First-principles data

## rutile WO2 (P4_2/mnm)
DFT (PBEsol) results
lattice parameter a: 4.965 angstrom
lattice constant c: 2.673 angstrom
density: 10.88 g cm⁻³
mean nearest-neighbour distance: 1.968 angstrom
shortest interatomic distance: 1.968 angstrom
expt.: WO2 (MoO2 type, monoclinic, P21/c): density 10.82 g/cm³ (X-ray)

## rhombohedral LaAlO3, silicon substituting for aluminum (Si_{Al}), site fraction 1/8
DFT (PBEsol) results
lattice parameter a: 5.323 angstrom
lattice constant c: 13.04 angstrom
⟨d⟩ from the doped site to its 6 NNs: 1.804 angstrom
ΔV_atom/V_atom: -1.131 %

## rhombohedral CoO8I2 (R-3)
rev-vdW-DF2 results
lattice parameter a: 5.153 angstrom
lattice constant c: 20.68 angstrom
density: 4.616 g cm⁻³
mean nearest-neighbour distance: 1.827 angstrom
average layer spacing d_avg: 6.895 angstrom

## layered hexagonal AlN, gallium substituting for aluminum (Ga_{Al}), site fraction 1/16
DFT (PBEsol) results
lattice parameter a: 3.302 angstrom
lattice constant c: 4.173 angstrom
⟨d⟩ from the doped site to its 5 NNs: 2.018 angstrom
ΔV_atom/V_atom: 0.863 %

## 211 MAX phase Nb2AlC, boron substituting for carbon (B_{C}), doped with 25% boron
DFT (PBE) results
lattice parameter a: 3.134 angstrom
lattice constant c: 13.96 angstrom
⟨d⟩ from the doped site to its 6 NNs: 2.224 angstrom
ΔV_atom/V_atom: 1.250 %

## tetragonal BaMn2As2 (barium manganese arsenide) (I4/mmm)
DFT (PBE) results
remark: not the ground state
lattice parameter a: 3.904 angstrom
lattice constant c: 13.54 angstrom
density: 6.392 g cm⁻³
mean nearest-neighbour distance: 2.613 angstrom
shortest interatomic distance: 2.422 angstrom
expt.: a = 4.169, c = 13.473 Å (tetragonal ThCr2Si2-type, single crystal, 293 K, single-crystal x-ray diffraction)

## rhombohedral ordered Cd0.5Zn0.5O (R3m)
DFT (PBEsol) results
lattice parameter a: 3.366 angstrom
lattice constant c: 17.02 angstrom

## hexagonal diamond Sn (P63/mmc)
DFT (PBE) results
lattice parameter a: 4.692 angstrom
lattice constant c: 7.709 angstrom
density: 5.365 g cm⁻³
mean nearest-neighbour distance: 2.875 angstrom
shortest distance between non-H atoms: 2.875 angstrom
expt.: Sn (β (white, body-centred tetragonal), I41/amd): density 7.29 g/cm³

## TiSiO4 (P2), Al substituting for Si (site 2 of 2), 1 in 6
DFT (PBEsol) results
lattice parameter a: 5.893 angstrom
b lattice parameter: 5.365 angstrom
lattice constant c: 9.406 angstrom
⟨d⟩ from the doped site to its 4 NNs: 1.748 angstrom
ΔV_atom/V_atom: 3.673 %

## In2Ga2AlP5 (Cm)
DFT (r2SCAN) results
lattice parameter a: 6.898 angstrom
b lattice parameter: 3.983 angstrom
lattice constant c: 16.48 angstrom

## hexagonal InGa2N3 (indium gallium nitride) (P6_3mc), oxygen substituting for nitrogen (O_{N}) (next to 1 Ga and 3 In), site fraction 1/18
DFT (PBEsol) results
lattice parameter a: 3.290 angstrom
lattice constant c: 16.33 angstrom
⟨d⟩ from the doped site to its 4 NNs: 2.112 angstrom
ΔV_atom/V_atom: 0.492 %

## 15R-SiC, boron substituting for carbon (B_{C}) (site 3 of 5), site fraction 1/20
DFT (PBEsol) results
lattice parameter a: 3.086 angstrom
lattice constant c: 38.06 angstrom
⟨d⟩ from the doped site to its 4 NNs: 1.950 angstrom
ΔV_atom/V_atom: 1.090 %

## orthorhombic SrHfO3 (strontium hafnium oxide) (Pnma), zirconium substituting for hafnium (Zr_{Hf}), site fraction 1/8
DFT (r2SCAN) results
lattice parameter a: 5.803 angstrom
b lattice parameter: 8.170 angstrom
lattice constant c: 5.772 angstrom
⟨d⟩ from the doped site to its 6 NNs: 2.096 angstrom
ΔV_atom/V_atom: 0.218 %

## pyrite-type SnO2 (Pa-3)
DFT (PBEsol) results
lattice parameter a: 5.103 angstrom
density: 7.531 g cm⁻³
mean nearest-neighbour distance: 2.084 angstrom
shortest interatomic distance: 2.084 angstrom
expt.: SnO2 (cassiterite, P42/mnm): density 7 g/cm³ (synthetic)

## orthorhombic KTaO3 (potassium tantalum oxide) (Amm2)
DFT (PBE) results
lattice parameter a: 4.019 angstrom
b lattice parameter: 5.703 angstrom
lattice constant c: 5.707 angstrom
density: 6.805 g cm⁻³
mean nearest-neighbour distance: 2.135 angstrom
mean separation ⟨d⟩ between tantalum and its 6 closest neighbors: 2.016 angstrom
expt.: KTaO3 (cubic perovskite, Pm-3m): density 7.022 g/cm³ (calculated from crystal structure)

## Ga4Se3S (P3m1)
PBE+D3(BJ) results
lattice parameter a: 3.736 angstrom
lattice constant c: 15.91 angstrom

## triclinic Re2Ru3Pd3 intermetallic (P-1), gold substituting for ruthenium (Au_{Ru}) (next to 5 Pd, 3 Re and 4 Ru), site fraction 1/12
DFT (PBE) results
lattice parameter a: 2.740 angstrom
b lattice parameter: 4.776 angstrom
lattice constant c: 9.123 angstrom
⟨d⟩ from the doped site to its 12 NNs: 2.798 angstrom
ΔV_atom/V_atom: 0.753 %

## In2Ga3As3Sb2 (R3m)
DFT (LDA) results
lattice parameter a: 4.204 angstrom
lattice constant c: 52.06 angstrom

## CdZnPF (P-6m2)
DFT (LDA) results
lattice parameter a: 4.022 angstrom
lattice constant c: 4.995 angstrom
density: 5.405 g cm⁻³
mean nearest-neighbour distance: 2.322 angstrom
shortest interatomic distance: 2.322 angstrom

## CuAu-ordered Ga2PAs (P-4m2)
DFT (PBEsol) results
lattice parameter a: 3.923 angstrom
lattice constant c: 5.550 angstrom

## cubic Ca3CTe (Pm-3m), arsenic substituting for tellurium (As_{Te}), doped with 25% arsenic
DFT (PBE) results
lattice parameter a: 4.986 angstrom
⟨d⟩ from the doped site to its 12 NNs: 3.460 angstrom
ΔV_atom/V_atom: -2.220 %

## monoclinic SnSi5C6 (Cm), gallium substituting for silicon (Ga_{Si}) (site 1 of 5), site fraction 1/10
DFT (r2SCAN) results
lattice parameter a: 16.57 angstrom
b lattice parameter: 3.166 angstrom
lattice constant c: 5.526 angstrom
⟨d⟩ from the doped site to its 4 NNs: 2.002 angstrom
ΔV_atom/V_atom: 1.627 %

## In2PAs (P-4m2)
DFT (r2SCAN) results
lattice parameter a: 4.247 angstrom
lattice constant c: 6.005 angstrom

## C14 Laves phase NbFe2, hafnium substituting for niobium (Hf_{Nb}), doped with 25% hafnium
DFT (PBEsol) results
remark: doubtful
lattice parameter a: 4.718 angstrom
lattice constant c: 7.790 angstrom
⟨d⟩ from the doped site to its 16 NNs: 2.814 angstrom
ΔV_atom/V_atom: 1.521 %